{"compound": "ZnAs2", "space_group": "I4122", "method": "PBEsol", "lattice constant a [Å]": 7.564, "lattice constant c [Å]": 4.360, "density [g/cm³]": 5.731, "mean distance to the nearest neighbour [Å]": 2.471, "mean distance from Zn to its 4 nearest neighbours [Å]": 2.523, "experimental value": "ZnAs2 (orthorhombic): density 5.08 g/cm³"}
{"compound": "IrSn2", "space_group": "Fm-3m, no. 225", "method": "PBEsol", "lattice constant a [Å]": 6.341, "density [g/cm³]": 11.19, "mean distance to the nearest neighbour [Å]": 2.746, "shortest distance between two atoms [Å]": 2.746, "experimental value": "a = 6.34 Å (fluorite, 298 K)"}
{"compound": "MgZnO2", "space_group": "P-4m2", "system": "Al substituting for Mg, 1 in 8", "method": "PBE", "lattice constant a [Å]": 3.280, "lattice constant c [Å]": 4.558, "mean distance from the doped site to its 4 nearest neighbours [Å]": 1.814, "change in volume per atom [%]": 0.071}
{"compound": "TiCd", "space_group": "P4/nmm, no. 129", "method": "PBEsol", "lattice constant a [Å]": 2.860, "lattice constant c [Å]": 8.915, "density [g/cm³]": 7.301, "mean distance to the nearest neighbour [Å]": 2.835, "shortest distance between two atoms [Å]": 2.810, "experimental value": "a = 2.904 Å (TiCu type (B11))"}
{"compound": "C15 ZrMo2", "space_group": "Fd-3m, no. 227", "method": "PBE", "lattice constant a [Å]": 7.611, "experimental value": "a = 7.59 Å (C15 Laves, polycrystal)"}
{"compound": "Co2CrSi", "space_group": "Fm-3m", "system": "Sn substituting for Si, 1 in 8", "method": "PBE", "lattice constant a [Å]": 5.682, "mean distance from the doped site to its 8 nearest neighbours [Å]": 2.566, "change in volume per atom [%]": 2.539}
{"compound": "InGaAl2N4", "space_group": "Cm", "method": "PBE", "lattice constant a [Å]": 12.01, "lattice constant b [Å]": 3.247, "lattice constant c [Å]": 11.31}
{"compound": "HfWO5", "space_group": "Pmma, no. 51", "system": "Nb_W, 1 out of 4", "method": "PBEsol", "lattice constant a [Å]": 7.398, "lattice constant b [Å]": 3.838, "lattice constant c [Å]": 6.240, "mean distance from the doped site to its 6 nearest neighbours [Å]": 1.963, "change in volume per atom [%]": 1.295}
{"compound": "RuAl2Co", "space_group": "Fm-3m, no. 225", "method": "PBEsol", "lattice constant a [Å]": 5.813, "density [g/cm³]": 7.236, "mean distance to the nearest neighbour [Å]": 2.517, "shortest distance between two atoms [Å]": 2.517}
{"compound": "LiTiO2", "space_group": "I41/amd", "system": "Hf substituting for Ti, 1 in 8", "method": "PBE", "lattice constant a [Å]": 4.109, "lattice constant c [Å]": 8.556, "mean distance from the doped site to its 6 nearest neighbours [Å]": 2.091, "change in volume per atom [%]": 2.546}
{"compound": "Cd5HgS6", "space_group": "Pm, no. 6", "system": "Al_Cd (site 1 of 5), 1 out of 10", "method": "r2SCAN", "lattice constant a [Å]": 7.221, "lattice constant b [Å]": 4.151, "lattice constant c [Å]": 10.15, "mean distance from the doped site to its 4 nearest neighbours [Å]": 2.293, "change in volume per atom [%]": -0.810}
{"compound": "Te6O11Br2", "space_group": "Cmcm, no. 63", "method": "r2SCAN+D3(BJ)", "lattice constant a [Å]": 11.84, "lattice constant b [Å]": 6.897, "lattice constant c [Å]": 15.56, "experimental value": "a = 11.816, b = 6.88, c = 15.823 Å (diffraction, on the paper's own axes)"}
{"compound": "CrMoCN", "space_group": "P-6m2", "system": "B substituting for C, 1 in 8", "method": "PBEsol", "lattice constant a [Å]": 2.772, "lattice constant c [Å]": 10.86, "mean distance from the doped site to its 6 nearest neighbours [Å]": 2.132, "change in volume per atom [%]": 0.604}
{"compound": "Hg2ZnSSe2", "space_group": "Cm, no. 8", "method": "PBE", "lattice constant a [Å]": 14.01, "lattice constant b [Å]": 4.224, "lattice constant c [Å]": 6.024, "density [g/cm³]": 6.765, "mean distance to the nearest neighbour [Å]": 2.484, "β of the conventional cell [°]": 115.3}
{"compound": "LaCo2Ge2", "space_group": "I4/mmm, no. 139", "system": "Bi_Ge, doped with 25% bismuth", "method": "PBE", "lattice constant a [Å]": 4.268, "lattice constant c [Å]": 10.28, "mean distance from the doped site to its 4 nearest neighbours [Å]": 2.603, "change in volume per atom [%]": 8.263}
{"compound": "trigonal Se", "space_group": "P3221", "system": "P substituting for Se, 1 in 27", "method": "r2SCAN+D3(BJ)", "lattice constant a [Å]": 4.279, "lattice constant c [Å]": 5.021, "mean distance from the doped site to its 2 nearest neighbours [Å]": 2.327, "change in volume per atom [%]": -2.133}
{"compound": "K4PtGeF12", "space_group": "P-3m1", "method": "PBEsol", "lattice constant a [Å]": 5.699, "lattice constant c [Å]": 9.263}
{"compound": "cubic ZrC", "system": "Ta_Zr, 1 out of 16", "method": "PBE", "lattice constant a [Å]": 4.685, "mean distance from the doped site to its 6 nearest neighbours [Å]": 2.288, "change in volume per atom [%]": -1.035}
{"compound": "GaSb", "space_group": "P4/nmm, no. 129", "method": "PBE", "lattice constant a [Å]": 4.519, "density [g/cm³]": 6.109, "mean distance to the nearest neighbour [Å]": 2.833, "mean distance from Sb to its 4 nearest neighbours [Å]": 2.833, "experimental value": "GaSb (F-43m): density 5.613 g/cm³ (300 K)"}
{"compound": "Sr4PtAu3As4", "space_group": "P6_3/mmc, no. 194", "method": "PBE", "lattice constant a [Å]": 8.900, "lattice constant c [Å]": 8.800}
{"compound": "LaYPd5Zn5", "space_group": "P3m1, no. 156", "system": "Ga_Zn (site 3 of 3), 1 out of 15", "method": "PBEsol", "lattice constant a [Å]": 5.306, "lattice constant c [Å]": 8.553, "mean distance from the doped site to its 6 nearest neighbours [Å]": 2.657, "change in volume per atom [%]": 0.258}
{"compound": "ordered GaP0.2As0.8", "space_group": "Cm, no. 8", "system": "Sb_As (site 3 of 4), 1 out of 12", "method": "PBEsol", "lattice constant a [Å]": 6.917, "lattice constant b [Å]": 3.995, "lattice constant c [Å]": 16.45, "mean distance from the doped site to its 4 nearest neighbours [Å]": 2.583, "change in volume per atom [%]": 1.694}
{"compound": "Rb3Au3Sb2", "space_group": "R-3m, no. 166", "system": "Pb_Au, 1 out of 12", "method": "PBEsol", "lattice constant a [Å]": 6.306, "lattice constant c [Å]": 22.03, "mean distance from the doped site to its 2 nearest neighbours [Å]": 3.145, "change in volume per atom [%]": -0.321}
{"compound": "FeNi2", "space_group": "I4/mmm, no. 139", "method": "PBEsol", "lattice constant a [Å]": 2.473, "lattice constant c [Å]": 10.44}